Calculated properties

Calculations on K2NaLiSSe (Pmm2) (-0.5% biaxial strain in the (100) plane) with r2SCAN yield an a-axis length of 4.565 Å, a unit-cell edge length b of 4.530 Å, a c of 7.299 Å, a density ρ of 2.411 g/cm³, a mean nearest-neighbor separation of 2.894 Å and a min. K–1NN distance of 3.234 Å. Calculations on LaRhAu2 (I4/mmm, tetragonal) with r2SCAN yield an a-axis length of 4.032 Å, a c of 9.737 Å, a density ρ of 13.34 g/cm³ and a mean nearest-neighbor separation of 2.851 Å. With r2SCAN, we obtain for Cd2ZnO3 (Cc, monoclinic) (external pressure of 5 GPa) an a-axis length of 5.841 Å, a unit-cell edge length b of 10.43 Å, a c of 5.778 Å, a density ρ of 6.670 g/cm³, a mean nearest-neighbor separation of 2.018 Å and a min. Zn–1NN distance of 1.941 Å. With r2SCAN, we obtain for SrGaSi (I41md, tetragonal) an a-axis length of 4.393 Å, a c of 14.66 Å, a density ρ of 4.353 g/cm³ and a mean nearest-neighbor separation of 2.718 Å. Calculations on Ti2VAl2 (Amm2, orthorhombic) with r2SCAN yield an a-axis length of 2.676 Å, a unit-cell edge length b of 4.342 Å, a c of 13.24 Å, a density ρ of 4.332 g/cm³ and a mean nearest-neighbor separation of 2.605 Å. With r2SCAN, we obtain for PNO (P32, trigonal) an a-axis length of 4.713 Å, a c of 5.229 Å, a density ρ of 3.020 g/cm³ and a mean nearest-neighbor separation of 1.568 Å. Calculations on ZrCo2P2 (P-3m1, trigonal) with r2SCAN yield an a-axis length of 3.644 Å, a c of 6.049 Å, a density ρ of 6.471 g/cm³, a mean nearest-neighbor separation of 2.274 Å, a min. Co–1NN distance of 2.172 Å and a maximum first-shell bond length around cobalt of 2.189 Å. Calculations on In4GaAsSb4 (Imm2) (+1.2% biaxial strain in the (001) plane) with r2SCAN yield an a-axis length of 4.570 Å, a unit-cell edge length b of 4.570 Å, a c of 31.51 Å, a density ρ of 5.505 g/cm³, a mean nearest-neighbor separation of 2.752 Å and a min. Sb–1NN distance of 2.707 Å. With r2SCAN, we obtain for CaRu2As2 (I4/mmm) an a-axis length of 4.180 Å, a c of 10.36 Å, a density ρ of 7.196 g/cm³ and a mean nearest-neighbor separation of 2.583 Å. Calculations on hcp aluminum (+0.8% axial strain in the [0001] direction) with r2SCAN yield an a-axis length of 2.823 Å, a c of 4.676 Å, a density ρ of 2.777 g/cm³, a mean nearest-neighbor separation of 2.823 Å, a min. Al–1NN distance of 2.823 Å and a maximum first-shell bond length around aluminum of 2.850 Å. In the lab, unstrained Al (Fm-3m) shows a density of 2.699 g/cm³ (99.996% Al). With r2SCAN, we obtain for zinc-blende HgSe (F-43m) an a-axis length of 6.193 Å, a density ρ of 7.818 g/cm³, a mean nearest-neighbor separation of 2.682 Å and an average distance from Hg to its 4 nearest neighbors of 2.682 Å. When it is measured, a = 6.084 Å (zincblende, 298 K) and the density is 8.25 g/cm³ (300 K). Calculations on MgTe (magnesium telluride) (R-3m, rhombohedral) with r2SCAN+D3(BJ) yield an a-axis length of 4.617 Å, a c of 21.32 Å, a density ρ of 3.845 g/cm³, a mean nearest-neighbor separation of 2.779 Å, a min. Mg–1NN distance of 2.779 Å and a maximum first-shell bond length around magnesium of 2.882 Å. Experimentally, MgTe (wurtzite, P63mc) has a density of 3.86 g/cm³ (calculated density). Calculations on Ti3ReNi2 (P4/mmm) with r2SCAN yield an a-axis length of 3.091 Å, a c of 8.769 Å, a density ρ of 8.861 g/cm³, a mean nearest-neighbor separation of 2.612 Å, a min. Ni–1NN distance of 2.584 Å and a maximum first-shell bond length around nickel of 3.091 Å. With r2SCAN, we obtain for Cd2Fe3Si (R-3m, rhombohedral) ((0001) plane strained biaxially by +2.4%) an a-axis length of 5.306 Å, a c of 11.23 Å, a density ρ of 7.652 g/cm³, a mean nearest-neighbor separation of 2.538 Å, a min. Fe–1NN distance of 2.418 Å and a maximum first-shell bond length around iron of 2.994 Å. Calculations on beta-beryllium oxide ((110) plane strained biaxially by -2%) with r2SCAN yield an a-axis length of 4.591 Å, a c of 2.632 Å, a density ρ of 2.997 g/cm³, a mean nearest-neighbor separation of 1.594 Å, a min. O–1NN distance of 1.586 Å and a maximum first-shell bond length around oxygen of 1.662 Å. Measurements on unstrained BeO (P42/mnm) find a = 4.75, c = 2.47 Å (diffraction). Measurements on unstrained BeO (beta, tetragonal, P42/mnm) find a density of 2.69 g/cm³. With r2SCAN, we obtain for RbAg3Te2 (P-3m1) (+0.8% biaxial strain in the (0001) plane) an a-axis length of 5.962 Å, a c of 7.152 Å, a density ρ of 5.009 g/cm³, a mean nearest-neighbor separation of 2.860 Å, a min. Rb–1NN distance of 3.764 Å and a maximum first-shell bond length around rubidium of 3.764 Å. Calculations on MgCdGe2P3As (P1) with r2SCAN yield an a-axis length of 5.788 Å, a unit-cell edge length b of 5.833 Å, a c of 6.779 Å, a density ρ of 4.082 g/cm³, a mean nearest-neighbor separation of 2.400 Å and a min. As–1NN distance of 2.425 Å. With r2SCAN, we obtain for PdAuAgIn (I-4m2, tetragonal) an a-axis length of 4.225 Å, a c of 7.795 Å, a density ρ of 12.56 g/cm³ and a mean nearest-neighbor separation of 2.874 Å. With PBEsol, we obtain for ordered Ge0.375Si0.625 (P-4m2, tetragonal) ((110) plane strained biaxially by +2.4%) an a-axis length of 3.913 Å, a c of 11.26 Å, a density ρ of 3.455 g/cm³, a mean nearest-neighbor separation of 2.405 Å, a min. Si–1NN distance of 2.386 Å and a maximum first-shell bond length around silicon of 2.420 Å. With HSE06, we obtain for BeCu2BrCl3 (Cm, monoclinic) ((010) plane strained biaxially by -1.6%) an a-axis length of 7.715 Å, a unit-cell edge length b of 8.101 Å, a c of 6.113 Å, a density ρ of 3.529 g/cm³, a mean nearest-neighbor separation of 2.138 Å and a min. Be–1NN distance of 2.016 Å. With r2SCAN, we obtain for Sn3PbSi2 (Imm2, orthorhombic) an a-axis length of 4.396 Å, a unit-cell edge length b of 4.431 Å, a c of 18.89 Å, a density ρ of 5.590 g/cm³, a mean nearest-neighbor separation of 2.676 Å and a min. Pb–1NN distance of 2.692 Å. With HSE06, we obtain for ordered Cd0.2Zn0.8S0.6Te0.4 (R3m, rhombohedral) ((11-20) plane strained biaxially by +0.75%) an a-axis length of 4.125 Å, a c of 50.81 Å, a density ρ of 4.860 g/cm³, a mean nearest-neighbor separation of 2.429 Å, a min. Zn–1NN distance of 2.338 Å and a maximum first-shell bond length around zinc of 2.667 Å. With HSE06, we obtain for ordered In0.6Al0.4As (R3m, rhombohedral) an a-axis length of 4.196 Å, a c of 51.52 Å, a density ρ of 4.902 g/cm³, a mean nearest-neighbor separation of 2.539 Å, a min. As–1NN distance of 2.451 Å and a maximum first-shell bond length around arsenic of 2.649 Å. With r2SCAN, we obtain for PtNi3Si2 (P4mm, tetragonal) an a-axis length of 3.484 Å, a c of 5.937 Å, a density ρ of 9.849 g/cm³ and a mean nearest-neighbor separation of 2.274 Å. With PBEsol, we obtain for BeCdSSe (P3m1, trigonal) an a-axis length of 3.798 Å, a c of 6.580 Å, a density ρ of 4.697 g/cm³ and a mean nearest-neighbor separation of 2.284 Å. With r2SCAN, we obtain for GeSi2 (P-3m1) (+3% biaxial strain in the (0001) plane) an a-axis length of 4.013 Å, a c of 9.437 Å, a density ρ of 3.250 g/cm³, a mean nearest-neighbor separation of 2.390 Å, a min. Ge–1NN distance of 2.411 Å and a maximum first-shell bond length around germanium of 2.442 Å. With r2SCAN, we obtain for YRhC2 (Amm2) an a-axis length of 3.519 Å, a unit-cell edge length b of 4.666 Å, a c of 6.496 Å, a density ρ of 6.719 g/cm³ and a mean nearest-neighbor separation of 1.865 Å. Calculations on K2SrSnS4 (I-42m, tetragonal) ((001) plane strained biaxially by -3%) with r2SCAN yield an a-axis length of 7.469 Å, a c of 7.380 Å, a density ρ of 3.330 g/cm³, a mean nearest-neighbor separation of 2.655 Å, a min. K–1NN distance of 3.098 Å and a maximum first-shell bond length around potassium of 3.735 Å. With HSE06, we obtain for ordered Si0.5Ge0.5 (P-3m1, trigonal) ((0001) plane strained biaxially by +1.5%) an a-axis length of 3.966 Å, a c of 6.429 Å, a density ρ of 3.821 g/cm³, a mean nearest-neighbor separation of 2.412 Å, a min. Ge–1NN distance of 2.418 Å and a maximum first-shell bond length around germanium of 2.444 Å. With r2SCAN, we obtain for HfTaPt10 (C2/m, monoclinic) ((001) plane strained biaxially by -1%) an a-axis length of 7.817 Å, a unit-cell edge length b of 7.961 Å, a c of 6.322 Å, a density ρ of 20.50 g/cm³, a mean nearest-neighbor separation of 2.744 Å and a min. Pt–1NN distance of 2.712 Å. Calculations on Pd3PtPb4 (Pm, monoclinic) with r2SCAN (remark: doubtful: two programs disagree under PBEsol) yield an a-axis length of 6.468 Å and a c of 6.496 Å. Calculations on ordered Ge0.25Si0.75 (P3m1, trigonal) ((0001) plane strained biaxially by -2.4%) with r2SCAN yield an a-axis length of 3.773 Å, a c of 6.441 Å, a density ρ of 3.281 g/cm³, a mean nearest-neighbor separation of 2.335 Å, a min. Ge–1NN distance of 2.345 Å and a maximum first-shell bond length around germanium of 2.403 Å.